As measured, SrSi (Cmcm) has a volume of 27.64 Å³/atom (diffraction). According to r2SCAN meta-GGA, CrB-type strontium monosilicide (Cmcm, orthorhombic) has a cell volume per atom of 27.7 A^3/atom.

In the lab, BN (P63/mmc) shows a volume of 9.04 Å³/atom (diffraction). According to r2SCAN+rVV10, hexagonal boron nitride (P6₃/mmc, hexagonal) has a cell volume per atom of 9.5 A^3/atom.

At the r2SCAN meta-GGA level, Co2ZnGe (Fm-3m) shows a cell volume per atom of 11.5 A^3/atom.

According to r2SCAN+U, monoclinic Mn₂SbO₆ (Cm, monoclinic) has a cell volume per atom of 11.3 A^3/atom.

At the r2SCAN+rVV10 level, cubic AlC₃N₃ (Fm3̄m, cubic) shows a cell volume per atom of 20.0 A^3/atom.

Experimentally, KAlF4 (P4/mbm) has a volume of 13.06 Å³/atom (diffraction). According to r2SCAN meta-GGA, tetragonal potassium aluminum tetrafluoride (P4/mbm, tetragonal) has a cell volume per atom of 13.0 A^3/atom.

At the r2SCAN+rVV10 level, cubic AgNa (Fd3̄m, cubic) shows a cell volume per atom of 20.3 A^3/atom.

At the r2SCAN meta-GGA level, rhombohedral Pd₂Ac₃As₂ (R3̄m, rhombohedral) shows a cell volume per atom of 29.5 A^3/atom.

According to DFT (PBE), orthorhombic InNi₅Ca₃ (Imma, orthorhombic) has a cell volume per atom of 17.2 A^3/atom.

According to r2SCAN+rVV10, rhombohedral BiLa₂I₂ (R3̄m, rhombohedral) has a cell volume per atom of 40.0 A^3/atom.

At the r2SCAN meta-GGA level, tetragonal Ca₂SbBr (I4₁/amd, tetragonal) shows a cell volume per atom of 31.5 A^3/atom.

According to r2SCAN+rVV10, AcPt2Pb (Pmma) has a cell volume per atom of 24.2 A^3/atom.